Q: What does G0W0 with spin-orbit coupling give for half-Heusler IrZrAs?
A: The theoretical bandgap is 0.65 eV.

Q: What does HSE06 hybrid DFT give for Rb2WO4 (rubidium tungstate) (C2/m, #12)?
A: The cell volume per atom is 21.1 A^3/atom.
In the lab, it shows a volume of 20.38 Å³/atom (diffraction).

Q: What does r2SCAN meta-GGA give for CsAu2In2 (I4/mmm)?
A: The E_form is -0.27 eV/atom.

Task: estimate the Boltzmann equation in PET-OMat, on a structure that the potential relaxed and DFT didn't result for AgCoF6 (P-1) (temperature: 300).
Answer: avg. phonon linewidth/frequency (300 K, BTE, ML potential) 4.33 %, coherence fraction κ_C/κ_L at 300 K (MLIP, BTE) 9.30 %, fractional four-phonon scattering rate Γ_4/Γ_tot of heat-carrying phonons at 300 K from the Boltzmann transport equation (BTE) using an ML interatomic potential 14.7 % and κ-weighted median phonon MFP (MLIP, BTE, 300 K) 12.6 nm

Task: estimate the r2SCAN meta-GGA result for Pb2OSe (C2/c, #15).
Answer: net spin moment 0.00 μ_B/atom

Task: estimate the Boltzmann equation in the hybrid HSE06 result for YAlO3 (yttrium orthoaluminate) (Pnma, #62).
Answer: coherence fraction κ_C/κ_L at 300 K (HSE06, BTE) 5.56 %, ratio of largest to smallest principal lattice thermal conductivity at 300 K from the phonon Boltzmann equation at the HSE06 level 1.24, lattice thermal conductivity along the least conductive direction at 300 K (BTE, HSE06) 9.56 W/m-K, HSE06 mean relative line width of the phonon modes at 300 K from the Peierls-Boltzmann equation 1.58 % and HSE06 lattice thermal conductivity κ_lat at 300 K, averaged over x, y and z 10.9 W/m-K
Experimentally, it has a thermal conductivity of 11 W/(m K) (orthorhombic).

Q: What does r2SCAN+rVV10 give for AlGaP2 (P-4m2, #115)?
A: The κ_L along a at 300 K (BTE, r2SCAN) is 58.17 W/m-K, the κ_L along b at 300 K (r2SCAN, phonon BTE) is 58.17 W/m-K, the lattice thermal conductivity along the c axis at 300 K (BTE, r2SCAN) is 44.71 W/m-K, the cutoff MFP giving half of the total lattice thermal conductivity at 300 K by the BTE with the r2SCAN meta-GGA is 437.2 nm, the mean κ_lat at 300 K with no phonon–isotope scattering (r2SCAN phonon BTE) is 55.18 W/m-K and the proportion of heat-carrying phonon scattering due to four-phonon interactions in an r2SCAN BTE calculation at 300 K is 6.0 %.

Q: What does r2SCAN meta-GGA give for the TlTh2(0 0 1) surface (I4/mcm, #140)?
A: The surface energy per unit area is 1.15 J/m².

Task: estimate the r2SCANh result for Sr2AlNbO6 (strontium aluminum niobate) (Fm-3m, #225).
Answer: net spin moment 0.00 μ_B/atom

Q: What does r2SCAN meta-GGA give for the Ni4SmAs2(2 1 0) surface (P4_2/mnm, #136) (no spin)?
A: The E_vac − E_F is 3.54 eV.

Task: estimate the r2SCAN meta-GGA result for MnBa2O3 (C2/c, #15).
Answer: largest local moment 3.60 μ_B, magnetic polarization J 0.00 T and energy change from FM to the most stable non-FM ordering -182 meV per magnetic atom

Q: What does HSE06 hybrid DFT give for Sr2Sn3O8 (P63mc)?
A: The theoretical smallest valence-to-conduction band separation at the same k-point is 3.75 eV.

Task: estimate the r2SCAN+rVV10 result for BiIn4Te3 (I4/mmm) (wavelength: 633, thickness: 10).
Answer: lowest of the three principal plasma energies 5.85 eV, intermediate-to-maximum principal plasma frequency ratio 1, reflectivity at 633 nm 51 %, −Re(ε)/Im(ε) at a wavelength of 633 nm 0.00, CIE 1976 lightness (L*) 78 and redness (a*) -1

Q: What does HSE06 hybrid DFT give for AgAlTe2 (silver aluminum telluride) (P-4m2, #115)?
A: The theoretical smallest valence-to-conduction band separation at the same k-point is 1.43 eV.
When AgAlTe2 (I-42d) is measured, the band gap is 2.27 eV (300 K, room-temperature measurement quoted from Tell et al.).

Task: estimate the r2SCAN meta-GGA result for the (01-12) surface of SrAl2As2O7 (R32).
Answer: surface energy per unit area 0.96 J/m²

Task: estimate the AMSET without the carriers' screening of phonons (r2SCAN's bands fitted to HSE06's, with spin-orbit coupling) result for alpha-potassium nitrate (Pnma, #62) (temperature: 300, bands: hse06, carriers: holes, doping: 19).
Answer: AMSET thermopower at 300 K for 10¹⁹ cm⁻³ hole doping 545 μV K⁻¹, maximum p-type power factor at 300 K from AMSET 0.7 μW/(cm K²), p-type PF_max (AMSET, best axis, 300 K) 1.3 μW/(cm K²), ratio of the maximum p-type power factor along the best axis to the worst-axis power factor at the same carrier concentration (AMSET, 300 K) 5.8 and maximum p-type thermoelectric figure of merit at 300 K (assumed κ_L) 0.02